At the DFT (PBEsol) level, ZnPtCaSr (F-43m, #216) shows a ρ(300 K) of 20 micro-ohm cm.
According to r²SCAN+SOC, TaMg3N3 (Cmcm, #63) (+2% biaxial strain in the (100) plane, other dimensions held) has a strain energy E_s of 6.256 meV/atom and a mean in-plane stress σ_∥ (positive = tensile) of 3.407 GPa.
According to r²SCAN+rVV10, InNiRh2B (P4/mmm, #123) has a formation enthalpy of -0.4 eV/atom.
According to PET-MAD-S 1.6 (machine-learned potential), Cu2CdSnTe4 (I-42m) (+0.75% uniaxial strain along [100]) has a V/N of 30 Å3/atom.
At the DFT (PBEsol) level, SnMoZr6 (Pm-3, #200) shows a formation enthalpy of -0.1 eV/atom.
At the DFT (PBEsol) level, Rb3CsCl8 (Cm, #8) (on the lattice of CsRb3Br8) shows a calculated band gap E_g of 2.5 eV.
According to HSE06 hybrid DFT, Cd4SSeTe2 (R3m, #160) (+0.5% biaxial strain in the (0001) plane) has a strain perpendicular to the (0001) plane of -0.393 %.
According to HSEsol, CdMg3S4 (Cmmm, #65) has a calculated band gap E_g of 2.5 eV.
According to HSE06 hybrid DFT, PdRh3Y4 (P4/mmm, #123) has a formation enthalpy of -1.0 eV/atom.
At the HSE06 hybrid DFT level, nickel monosilicide (Pmmn, #59) shows a V/N of 11 Å3/atom. In the lab, NiSi (Pnma) shows a volume of 12.15 Å³/atom (diffraction).
According to r2SCAN meta-GGA, InTlRb2Te2 (Pm, #6) has a Rb–neighbour distance averaged over the 6 closest atoms of 3.708 Å.
At the HSE06 hybrid DFT level, pentacopper silicide (P-62m, #189) shows an electronic DOS in a window of about ±0.2 eV centered on the Fermi energy of 0.250 states/eV per atom.
According to DFT-LDA, IrSr2H5 (I4mm, #107) has a V/N of 13 Å3/atom.
At the DD-PBE0 level, Al2BP3 (P3m1, #156) shows a calculated band gap E_g of 1.7 eV.
At the DFT (PBEsol) level, SrMg3 (Fm-3m, #225) shows an electron-phonon mass enhancement parameter λ of 0.429 and a mean free path of electrons at 300 K of 6.629 nm.
At the DFT (PBEsol) level, B7N5P2 (I-4m2, #119) shows a Debye temperature Θ_D from the average sound velocity of 1504 K.